Computed values

Within PBE, LaErO3 (P3m1, trigonal) is found to have a volume per atom of 15.1 Å³ per atom. Experiment gives LaErO3 (Pnma) a volume of 15.00 Å³/atom (diffraction).
Within PBE, Y3Ni2PdAl3 (P-6, hexagonal) is found to have a volume per atom of 18.9 Å³ per atom.
Within GFN1-xTB (tight binding), In3GaN4 (P-43m) is found to have a volume per atom of 16.1 Å³ per atom.
wurtzite aluminum nitride was studied in PBEsol, where its volume per atom equals 10.5 Å³ per atom. Measurements on it find a volume of 10.43 Å³/atom (diffraction).
Within PBE+D3(BJ), β-zirconium nitride iodide is found to have a volume per atom of 20.6 Å³ per atom.
Within PET-OMat-S (machine-learned potential), rhombohedral LaGaO3 (R-3c) is found to have a volume per atom of 12.2 Å³ per atom. Measurements on it find a volume of 11.91 Å³/atom (diffraction).
Within PBEsol, Ga4Al2SbAs5 (Cm, monoclinic) is found to have a volume per atom of 23.7 Å³ per atom.
Within MACE-MPA-0 (machine-learned potential), zinc germanium nitride (R-3m, rhombohedral) is found to have a volume per atom of 10.1 Å³ per atom. Experiment gives ZnGeN2 (Pna21) a volume of 11.40 Å³/atom (diffraction).
Within PBEsol, lithium tantalate (P4mm, tetragonal) is found to have a volume per atom of 12.3 Å³ per atom. In the lab, LiTaO3 (R3c) shows a volume of 10.57 Å³/atom (293 K, diffraction).
PbSnS2 (R-3m, rhombohedral) was studied in PET-MAD-S 1.6 (machine-learned potential), where its volume per atom equals 25.8 Å³ per atom.
Mg3ZnSe4 (P-43m, cubic) was studied in PBE, where its volume per atom equals 26.1 Å³ per atom.
Within PBE, La3YN4 (Pm-3m) is found to have a volume per atom of 17.8 Å³ per atom.
Ag4SO (P-43m, cubic) was studied in r2SCAN, where its volume per atom equals 21.6 Å³ per atom.
Ni3RuAl4 (Im-3m) was studied in PBEsol, where its volume per atom equals 12.1 Å³ per atom.
PdPt5Ge3 (Amm2, orthorhombic) was studied in LDA, where its volume per atom equals 14.9 Å³ per atom.
Within PBE, Cu3NbSe2S2 (Cmm2) is found to have a volume per atom of 22.3 Å³ per atom.
Within MACE-MPA-0 (machine-learned potential), rock-salt LaP (Fm-3m) is found to have a volume per atom of 27.8 Å³ per atom. When LaP (Fm-3m) is measured, the volume is 27.34 Å³/atom (diffraction).
h-magnesium oxide was studied in PET-OMAD-S (machine-learned potential), where its volume per atom equals 11.1 Å³ per atom. In the lab, MgO (Fm-3m) shows a volume of 9.34 Å³/atom (diffraction).
Within PET-MAD-S 1.6 (machine-learned potential), Al12As9SbP2 (Pm, monoclinic) is found to have a volume per atom of 23.0 Å³ per atom.
Within r2SCAN, cubic perovskite CsCdBr3 (Pm-3m) is found to have a volume per atom of 34.1 Å³ per atom. Experiment gives it a volume of 30.28 Å³/atom (diffraction).
Al2PAs (Pmn2_1, orthorhombic) was studied in GFN1-xTB (tight binding), where its volume per atom equals 21.5 Å³ per atom.
InGaAsSb (R3m) was studied in PBE, where its volume per atom equals 29.8 Å³ per atom.
scheelite-type lead molybdate was studied in PET-OMat-S (machine-learned potential), where its volume per atom equals 15.5 Å³ per atom. When PbMoO4 (I41/a) is measured, the volume is 14.88 Å³/atom (diffraction).
cadmium metastannate (R32, rhombohedral) was studied in SevenNet-0 (machine-learned potential), where its volume per atom equals 13.5 Å³ per atom.
SnGe (P6_3/mmc, hexagonal) was studied in PET-OMat-S (machine-learned potential), where its volume per atom equals 25.4 Å³ per atom.
Within PBEsol, Rb3NaF4 (Pm-3m, cubic) is found to have a volume per atom of 20.4 Å³ per atom.
AgCuAs2S2 (Pmn2_1, orthorhombic) was studied in PBE, where its volume per atom equals 21.9 Å³ per atom.
Within MACE-MPA-0 (machine-learned potential), Nb3Ni8 (C2/m, monoclinic) is found to have a volume per atom of 12.8 Å³ per atom.
Within PBEsol, Au2AgSn3 (P-6m2, hexagonal) is found to have a volume per atom of 22.5 Å³ per atom.
Within r2SCAN, LiZn3 (P6_3/mmc, hexagonal) is found to have a volume per atom of 13.8 Å³ per atom.
SnScInSe4 (F222, orthorhombic) was studied in PET-OMAD-S (machine-learned potential), where its volume per atom equals 25.0 Å³ per atom.
Within SevenNet-0 (machine-learned potential), HfZr2Ni3Sn3 (Imm2) is found to have a volume per atom of 19.3 Å³ per atom.